Calculated properties

Compound & Symmetry & Case & Method & Remark & Result & measured \\
\hline
BaFe4O7 & P63/m & +0.75% uniaxial strain along [1-100] & rigid-ion Morse (force field) & not the ground state & atomic volume 13.0 Å³/atom & unstrained BaFe4O7 (P63/m): volume 13.27 Å³/atom (diffraction) \\
C23H12F3NO6S4 & P-1 & - & optB88-vdW & - & calculated E_g 0.95 eV & - \\